Calculated properties

We ran EAM (force field) on NiPt4Co2Fe (P2/m) and found that its cell volume per atom is 12.8 Å3/atom.
We ran PET-OMat-S (machine-learned potential) on LaYFe2CGe2 (Cm) (+0.5% uniaxial strain along [100]) and found that its cell volume per atom is 17.3 Å3/atom.
When Cu3AsS4 (I-42m) is calculated with r2SCAN, the cell volume per atom is 18.1 Å3/atom. In the lab, Cu3AsS4 (Pmn21) shows a volume of 18.27 Å³/atom (diffraction).
When AuAgCo4Zr6 (I4/mmm) ([001] axis strained uniaxially by -0.5%) is calculated with PBEsol, the cell volume per atom is 16.7 Å3/atom.
We ran PBEsol on Al4Co5Ti3 (Pmm2) (+4.5% (010) biaxial strain) and found that its cell volume per atom is 13.3 Å3/atom.
When Ga2Ir2Mg (P4/mbm) is calculated with PBEsol, the cell volume per atom is 15.1 Å3/atom.
When ZnHgSSe (P3m1) is calculated with PET-OMat-S (machine-learned potential), the cell volume per atom is 25.3 Å3/atom.
When Ti5Ni6Cu (Immm) is calculated with HSE06, the cell volume per atom is 13.0 Å3/atom.